Computed values

| Crystal | Symmetry | Case | Method | Remark | Result | lab value |
|---|---|---|---|---|---|---|
| zircon-type TmPO₄ | - | - | r2SCAN+rVV10 | - | elastic constant C33 409 GPa; elastic constant C44 89.5 GPa; elastic constant C66 22.3 GPa | C44 = 67 GPa (zircon, earlier measurement), C66 = 16 GPa (zircon, earlier measurement) |
| Heusler Ni₂VSn | - | - | OFR2 | - | spin moment of V 1.20 μB | - |
| cubic perovskite KMnF₃ | - | - | optB88-vdW | - | isotropic shear modulus 29.5 GPa; isotropic Young's modulus 77.3 GPa; isotropic Poisson's ratio 0.311; elastic constant C11 120 GPa; elastic constant C12 42.4 GPa; elastic constant C13 42.4 GPa | shear modulus = 32.5 GPa (VRH average of elastic constants of Aleksandrov et al.), Poisson's ratio = 0.294 (cubic perovskite, 298 K, Hill average of single-crystal elastic constants, ultrasonic pulse), C11 = 114.6 GPa (perovskite, single crystal, 298 K, Brillouin light scattering), C12 = 40.5 GPa (perovskite, single crystal, 298 K, Brillouin light scattering) |
| Tl₂TeI₆ | P2₁/c, #14 | on the r2SCAN+rVV10 structure | G0W0 and the Wannier-Mott model, for the lowest exciton, which may be dark or indirect | with the binding by the Wannier–Mott model | computed optical gap 2.16 eV | optical gap = 1.47 eV (optical) |
| NaSc(SeO₃)₂ | Pnma, #62 | on the r2SCAN structure | DD-RSH-CAM with spin-orbit coupling | - | computed least direct gap 7.14 eV | optical gap = 5.5 eV (298 K, UV-vis diffuse reflectance) |
| NaV₂O₄ | C2/c, #15 | - | DFT (LDA) | - | volume 10.6 Å³/atom | volume = 11.58 Å³/atom (293 K, diffraction) |
| RuGa₂ | Fddd, #70 | - | PET-OMATPES (a learned potential that was trained on r2SCAN), at its own relaxed structure and not DFT's | - | energy of formation -0.44 eV/atom | formation enthalpy = -123 kJ/mol (powder, high-temperature direct synthesis calorimetry) |
| Ba3P3O10Cl | Pca21 | - | SCAN | - | volume 16.6 Å³/atom | volume = 16.64 Å³/atom (293 K, diffraction) |
| distorted rutile MoO₂ | - | - | r2SCAN0 | - | spin moment of Mo 0.70 μB | - |
| CsVO₃ | Pbcm, #57 | on the r2SCAN structure | hybrid DFT (HSE06) | it relaxed far from the starting structure | computed least direct gap 4.75 eV | - |
| eulytine (Bi₄Si₃O₁₂) | - | - | r2SCAN+rVV10 | - | volume 14.1 Å³/atom | volume = 14.38 Å³/atom (diffraction) |
| MnGeAs2 | I-42d | on the r2SCAN structure | HISS | - | computed band gap 1.92 eV | - |
| rock-salt NaF | - | - | BEEF-vdW | without LO-TO splitting | top optical phonon 224 cm-1 | highest zone-centre phonon = 250.5 cm⁻¹ |
| GdPd | Cmcm, #63 | - | DFT (r2SCAN) | - | net moment 3.71 μB/atom | - |
| cubic Laves phase LuFe₂ | - | - | HSE06+D3 | - | lattice constant a 7.314 Å | a = 7.218 Å (MgCu2 type) |
| B2 NiAl | Pm-3m | - | RPBE | - | isotropic shear modulus 69.0 GPa; isotropic Young's modulus 180 GPa; isotropic Poisson's ratio 0.301; elastic constant C11 196 GPa; elastic constant C12 128 GPa; elastic constant C13 128 GPa | shear modulus = 76 GPa, Young's modulus = 206 GPa (B2), Poisson's ratio = 0.31 (single crystal, aggregate average of measured single-crystal constants), C11 = 212 GPa, C12 = 137 GPa |
| filled skutterudite PrFe₄P₁₂ | - | - | RPBE | - | elastic constant C33 306 GPa; elastic constant C44 110 GPa; elastic constant C66 110 GPa | - |
| BeAl₆O₁₀ | P2₁/c, #14 | - | MS2 | - | volume 8.6 Å³/atom | - |
| rock-salt CdO | - | - | DFT (r2SCAN) | - | longitudinal speed of sound 5.19 km/s; transverse speed of sound 2.56 km/s; Debye temperature 363 K | Debye temperature = 450 K |
| tetragonal CsO2 | I4/mmm | - | MS2 | - | volume 23.9 Å³/atom | volume = 24.55 Å³/atom (diffraction) |
| Li₂In₂SiSe₆ | Cc, #9 | - | DFT (LDA) | - | lattice constant a 12.452 Å; lattice constant b 7.216 Å; lattice constant c 12.412 Å; cell angle β 110.36 degrees | a = 12.621, b = 7.379, c = 12.58 Å (single crystal, 296 K, single-crystal diffraction, on the paper's own axes) |
| LiH | Fm3̄m, #225 | - | vdW-DF3-opt2 | without LO-TO splitting | top optical phonon 589 cm-1 | highest zone-centre phonon = 592.4 cm⁻¹ |
| Bi₂CdS₄ | C2/m, #12 | - | DFT-PBEsol | - | lattice constant a 13.012 Å; lattice constant b 3.963 Å; lattice constant c 14.487 Å; cell angle β 116.24 degrees | a = 13.12, b = 3.986, c = 14.623 Å (single crystal, 296.2 K, single-crystal X-ray diffraction, on the paper's own axes) |
| alpha-V₂C | - | - | SCAN | - | lattice constant a 4.495 Å; lattice constant b 5.728 Å; lattice constant c 4.991 Å | a = 4.57, b = 5.742, c = 5.026 Å (diffraction, on the paper's own axes) |
| alpha-CoI2 | P-3m1 | - | BLYP | it relaxed far from the starting structure | energy of formation -0.04 eV/atom | formation enthalpy = -88.7 kJ/mol (298 K) |
| CeB₄ | P4/mbm, #127 | - | DFT-PBE | - | spin moment of Ce 0.00 μB | - |
| WCl₄ | C2/m, #12 | - | SCAN | - | net moment 0.00 μB/atom | - |
| matlockite-type BaClF | P4/nmm, #129 | - | DFT (r2SCAN) | - | volume 23.4 Å³/atom | volume = 23.25 Å³/atom (diffraction) |
| AlB2-type CrB₂ | P6/mmm, #191 | - | BLYP | - | lattice constant a 2.971 Å; lattice constant c 3.135 Å | a = 2.969 Å (hexagonal) |
| type-II clathrate Na₃Si₁₇ | - | - | PBE+D3 | - | volume 19.6 Å³/atom | - |
| Na₂Ga₂GeS₆ | Fdd2, #43 | - | MS2 | - | lattice constant a 12.571 Å; lattice constant b 22.616 Å; lattice constant c 7.324 Å | a = 12.405, b = 22.73, c = 7.274 Å (293 K, diffraction, on the paper's own axes) |
| rhombohedral GeTe | - | - | DFT-PBEsol | - | volume 26.2 Å³/atom | GeTe (Fm-3m): volume = 27.16 Å³/atom (diffraction) |